First-principles data

HfNBr, sheet, +2% biaxial strain in its plane
functional: revTPSS
calculated band gap: 1.95 eV

ordered PtGe0.5Si0.5 (Pmc2_1), -1.5% biaxial strain in the (001) plane
functional: MACE-MPA-0 (machine-learned potential)
cell volume per atom: 15.8 Å³ per atom

cubic zirconium dioxide, at 16 GPa
functional: HSE06
calculated E_g^dir: 5.751 eV
experiment: ZrO2 (monoclinic, P21/c) at ambient pressure: smallest direct gap 5.3 eV (electron energy loss spectroscopy)

LiInOTe (Pmm2)
functional: PBE
remark: without LO-TO splitting
highest phonon wavenumber at q = 0 (without LO–TO splitting): 398 cm⁻¹

Pt3IrAl4 (R3)
functional: PET-OMat-S (machine-learned potential)
VRH shear modulus G: 74.49 GPa
Young's modulus (Voigt–Reuss–Hill average): 197.7 GPa
C11: 288.9 GPa
C12: 140.8 GPa
C13: 141.3 GPa
C33: 286.5 GPa

ordered W0.5Mo0.5N (P6_3/mmc), +1.5% biaxial strain in the (0001) plane
functional: PBEsol
cell volume per atom: 10.1 Å³ per atom

WVO4 (Cmmm)
functional: r²SCAN
total magnetic moment per atom: 0.36 μB/atom

germanium selenide (GeSe), two-dimensional (2D) nanosheet, -1.6% uniaxial strain in its plane, at right angles to a shortest lattice vector
functional: PBE
remark: doubtful
conduction band minimum below the vacuum level: 3.83 eV

sodium yttrium sulfide (NaYS2) (R-3m)
functional: PBEsol
compression modulus: 49 GPa

FeCo2 (C2/m), +0.75% uniaxial strain along [001]
functional: PBEsol
calculated band gap: 0.00 eV

Al3PAs2 (P3m1)
functional: LDA
C13: 40.04 GPa
C33: 156.8 GPa
C44: 39.53 GPa
Poisson's ratio (Hill): 0.261
theoretical Vickers hardness (H_v, empirical model): 6.774 GPa
longitudinal sound speed in the polycrystalline material: 6.419 km/s

WSO6, two-dimensional (2D) nanosheet
functional: r2SCAN+rVV10
remark: doubtful
vacuum work function: 9.58 eV

AlBSb2, two-dimensional (2D) nanosheet
functional: PET-OMAD-S (machine-learned potential)
enthalpy of formation: 0.79 eV/atom

HfVNb2N4 (P2/m), -1.6% biaxial strain in the (100) plane
functional: r²SCAN
electronic DOS in a window of about ±0.2 eV centered on the Fermi energy: 0.560 states/eV per atom
E(ε) − E(0): 7.587 meV/atom
average of the two in-plane principal stresses (tension taken as positive): -6.869 GPa

Li2NbBiO6 (R-3)
functional: PBE
remark: doubtful: it includes the strain energy of another functional's geometry
enthalpy of formation: -1.87 eV/atom

BiSb3Te6 (R3m)
functional: PBE+D3(BJ)
cell volume per atom: 32.0 Å³ per atom